- ZnSe (zinc(II) selenide), +1% equibiaxial strain in (111): DFT (PBE) V/N 23.9 Å³ per atom; vs experimental value: unstrained ZnSe (F-43m): volume 22.55 Å³/atom (diffraction)
- TiNiSi4 (Amm2): DFT (r2SCAN) V/N 13.2 Å³ per atom
- Ag3 Ir2 Li1 O6 (C2/m, no. 12), -2% axial strain in the [010] direction: MACE-MPA-0 (machine-learned potential) V/N 13.0 Å³ per atom; vs experimental value: unstrained Ag3 Ir2 Li1 O6 (C2/m): volume 12.60 Å³/atom (298 K, diffraction)
- C1 Hf2 N1 (Pmmn, no. 59), -0.8% equibiaxial strain in (100): DFT (PBE) V/N 12.1 Å³ per atom
- C1 Mo3 N3 Ti1 (P3m1, no. 156), +0.8% equibiaxial strain in (0001): PET-OMAD-S (machine-learned potential) V/N 9.9 Å³ per atom
- O5 Sn1 W1 (Pm, no. 6): CHGNet 0.3.0 (machine-learned potential) V/N 14.2 Å³ per atom
- ordered Si0.5Ge0.5 (R3, no. 146): Tersoff (force field) (remark: doubtful: it relaxed to a cell whose proportions differ from the given one's by over 8%) V/N 19.3 Å³ per atom
- Al5 Cu3 (Pmm2, no. 25): DFT (PBE) V/N 14.4 Å³ per atom
- Ge4 Ni2 Pd1 Pt1 (Pm, no. 6), +1% equibiaxial strain in (001): PET-OMat-S (machine-learned potential) V/N 15.4 Å³ per atom
- ordered InSb0.25As0.75 (P-43m, no. 215), +3% equibiaxial strain in (001): MACE-MPA-0 (machine-learned potential) V/N 31.9 Å³ per atom
- antifluorite sodium selenide: DFT (PBE) V/N 26.6 Å³ per atom; vs experimental value: volume 26.31 Å³/atom (diffraction)
- C1 Cr2 Mo2 N3 (P3m1, no. 156): DFT (PBE) (remark: doubtful) V/N 9.2 Å³ per atom
- Sc3InGaN5 (I4mm), -0.5% uniaxial strain along [001]: DFT (PBE) V/N 11.7 Å³ per atom
- cubic perovskite yttrium orthoaluminate, under 5 GPa: DFT (PBEsol) V/N 9.8 Å³ per atom; vs experimental value: YAlO3 (P63/mmc) at ambient pressure: volume 12.34 Å³/atom (diffraction)
- Al3 As4 In2 N1 (R3m, no. 160): DFT (PBE) V/N 23.2 Å³ per atom
- Sc4AlN5 (R-3m), +2.4% uniaxial strain along [0001]: DFT (PBEsol) V/N 10.8 Å³ per atom
- Cd2 Hg1 S2 Se1 (P3m1, no. 156), -0.8% equibiaxial strain in (0001): DFT (PBEsol) V/N 25.8 Å³ per atom
- Hf1 N3 Ti1 Zr1 (P3m1, no. 156), +1.5% equibiaxial strain in (0001): PET-OMat-S (machine-learned potential) V/N 11.4 Å³ per atom
- 6H-germanium carbide, initial structure: P63mc: DFT (PBEsol) V/N 11.9 Å³ per atom
- Ir1 Pt3 Si4 (Pm, no. 6), -0.75% equibiaxial strain in (001): MACE-MPA-0 (machine-learned potential) V/N 14.9 Å³ per atom
- ordered W0.75Mo0.25 (P2/m, no. 10): EAM (force field) V/N 15.9 Å³ per atom
- B4 N1 P3 (P-43m, no. 215): DFT (PBEsol) V/N 10.0 Å³ per atom
- ordered In0.5Al0.5As0.5Sb0.5 (R3m, no. 160): DFT (PBEsol) V/N 28.5 Å³ per atom
- N2 Sc1 Ti1 (Pmmn, no. 59), +2% axial strain in the [010] direction: DFT (PBE) V/N 10.6 Å³ per atom
- Fe1 Ni1 Pd1 Pt1 (P4/mmm, no. 123): EAM (force field) V/N 13.0 Å³ per atom
- B27 iron monoboride: DFT (PBE) V/N 8.0 Å³ per atom; vs experimental value: volume 8.23 Å³/atom (300 K, diffraction)
- Mg14GaSb (P-6m2): DFT (PBE) V/N 22.5 Å³ per atom
- B1 Ga2 In1 N4 (Cm, no. 8), under 20 GPa: DFT (PBEsol) V/N 9.9 Å³ per atom
- YFe3 (R-3m), -1% biaxial strain in the (0001) plane: DFT (PBEsol) V/N 14.0 Å³ per atom
- Cs2SnBr6 (cesium tin(IV) bromide) (Fm-3m, no. 225): PET-OMat-S (machine-learned potential) V/N 39.8 Å³ per atom
- Au2 Cu1 Li1 Se2 (P-6m2, no. 187): PET-OMAD-S (machine-learned potential) V/N 16.4 Å³ per atom
- ordered HfTa0.5Nb0.5C2 (C2/m, no. 12), -1.5% equibiaxial strain in (001): PET-OMat-S (machine-learned potential) V/N 11.6 Å³ per atom